Simulation summary

HSE06 + Boltzmann transport with a constant mean free path predicts that SrIn (Fdd2) (r2SCAN cell and atomic positions, with b > a > c) (remark: the same calculation in r2SCAN missed its lab check; its Fermi surface is small, so slight doping could change this greatly; so anisotropic that a polycrystal's value can lie far from the mean) has an ordinary RH at 295 K (H ∥ a, low-field limit, negative if electron-like) of -20.7 ×10⁻¹⁰ m³/C, an ordinary RH (B ∥ b, B → 0, 295 K) of 85.8 ×10⁻¹⁰ m³/C, an initial slope dρ_H/dB of the ordinary Hall resistivity at 295 K for B ∥ c (negative if electron-like) of -87.1 ×10⁻¹⁰ m³/C and an ordinary Hall effect (OHE) coefficient averaged over orientations at 295 K (weak field, negative for electrons) of -7.33 ×10⁻¹⁰ m³/C.

rev-vdW-DF2//r²SCAN+rVV10 predicts that Mo(C₆H₆)₂ adsorbed on the α-cristobalite SiO₂ (101) surface with 2.4 OSiMe3 nm⁻² and 2.4 OH nm⁻² (molecularly adsorbed at 0.61 per nm²) (remark: not checked against measurements; one of several forms of this termination) has an electronic adsorption energy ΔE_ads, exothermic negative of -0.47 eV.

HSE06 predicts that nitrogen vacancy (V_N) in the vicinity of the Al₂O₃/GaN(0001) interface (interface 2: N-polar GaN(0001̄) against Al₂O₃, site 0.9 Å into GaN with 1 Al and 3 Ga neighbours) (remark: one site in one model; one charge is only metastable; this method missed its lab check) has a vertical transition level relative to the valence band maximum of GaN, q = +1 → 0 of 3.91 eV, an energy gained by relaxing the defect in charge state 0 from the geometry of charge state +1 of 0.48 eV, a vertical transition level relative to the valence band maximum of GaN, q = 0 → +1 of 2.71 eV, an energy gained by relaxing the defect in charge state +1 from the geometry of charge state 0 of 0.72 eV and an offset ΔQ of the potential energy minima in the configuration coordinate diagram, +1/0 of 2.5 amu^½ Å.

PBEsol gives Bi_2 cluster on the clean distorted cubic TaN(100) surface (most stable flat-lying geometry) (remark: a soft, vacancy-free slab, unlike the real crystal) a closest Bi···Bi contact within the cluster of 3.01 Å, a nearest-neighbor distance to a surface Ta atom of 3.01 Å, a cluster charge by Bader (QTAIM) partitioning of -0.53 e, a net spin magnetisation of the cluster by Hirshfeld partitioning of 0.0 Bohr magnetons and an adhesion energy from a single-point free-cluster reference at the supported geometry (positive if bound) of 3.95 eV.

ωB97M-V//ωB97X-D3(BJ) gives the gas-phase ion-pair dissociation e⁻ + SiCl₂(AsH₃) → SiCl(AsH₃)⁺ + Cl⁻ + e⁻ (remark: not checked against measurements) a 0 K thermochemical threshold energy of 7.15 eV.

transition-state theory on ωB97M(2)//PBE0-D3(BJ) gives the gas-phase reaction Co(MeCp)(CO)2 + NH3 → Co(NH2)(CO)2 + MeCpH (remark: not checked against measurements; the saddle lies below the separated products; far from the other functionals; a ground state's spin is unsure; the products need a change of spin; the barrier from the reactants' complex may be much higher) a common logarithm of the pseudo-unimolecular rate constant in s⁻¹ at 200 °C with the co-reactant at 100 Pa of -30.2, a common logarithm of the pseudo-unimolecular rate constant in s⁻¹ at 300 °C with the co-reactant at 100 Pa of -23.1 and a common logarithm of the pseudo-unimolecular rate constant in s⁻¹ at 400 °C with the co-reactant at 100 Pa of -18.1.

transition-state theory on HSE06-D3(BJ)//r²SCAN+rVV10 predicts that the reaction [C5H7O2]* + Ru(EtCp)(NC4H4) → EtCp* + [C5H7O2]Ru(NC4H4) (Ru(EtCp)(NC4H4) = (ethylcyclopentadienyl)(pyrrolyl)ruthenium) at a full inhibitor layer of acetylacetone (enol) (bound by Hacac + NH2* → C5H7O2* + NH3; 3.4 per nm²), less one molecule per cell, on amorphous Si₃N₄ with 4.3 NH₂ and 4.3 NH per 100 Å² of surface (10 Pa gas pressure, 1.16 nm² cell) (remark: not checked against measurements; from a constrained structure, not a true saddle; its edge-sharing tetrahedra may be unusually reactive; one patch of a glass that a learned potential made; the slab has a lower form; with estimated vibrations) has a decadic logarithm of the rate coefficient in s⁻¹ for reaction out of the adsorbed state at 250 °C of -52.4.

r2SCAN gives the O_N-v_Si associate in sinoite (Si₂N₂O) (most stable configuration of each charge state) (remark: not checked against measurements) a minimum principal component of the elastic dipole tensor, charge state -1, Fermi level at the valence band maximum (positive for expansion) of -27.6 eV, a P2 (principal elastic dipole components ordered P1 ≤ P2 ≤ P3, positive = expansive), q = -1, EF = E_VBM of 1.8 eV and an elastic dipole tensor, max. principal value (q = -1, EF at VBM, > 0 for expansion) of 4.3 eV.

r2SCAN gives a freestanding [110]-oriented nanowire, 1.28 nm in diameter, of Al (Fm3̄m) (23 atoms per period) a fractional coordination loss 1 − ⟨Z⟩/Z_bulk of the ideal cut (neighbors within 3.38 Å) of 20 % and a proportion of under-coordinated atoms in the unrelaxed, as-cut geometry of 61 %.

HSE06 ΔSCF on r²SCAN+rVV10 geometries predicts that an O atom (in ClMoO2; bonded to Mo, and to Al of the surface) of the adsorbed product of the step MoO2Cl2 → MoO2Cl* + Cl* on bare AlN(10-10) (coverage 1.08 per nm²) (remark: its lab check passed, but had no case like this; the product may have lower forms) has an O 1s BE (vs. E_vac of the adsorbate-free surface, one-point calibration to experiment) of 535.63 eV.

RPBE gives L12 MgAg₃ (Pm3̄m) a cell length a of 4.220 Å. Measurements on MgAg3 (Pm-3m) find a = 4.109 Å (diffraction).

HSE06 on r²SCAN geometries predicts that a Ga atom (bonded to 4 O; 3.94 Å from the defect) at an O vacancy holding two H (charge +2; as one H on metal and a hydroxyl; the missing O was bonded to 3 In and 1 Ga; nearest metals In at 2.1 Å, Ga at 2.1 Å, In at 2.4 Å, In at 2.6 Å and In at 3.3 Å) in amorphous In-Ga oxide (In:Ga = 2:1) (remark: such values missed their lab check; a learned potential made the glass) has a nuclear quadrupole coupling constant C_Q of ⁷¹Ga of 17.2 MHz.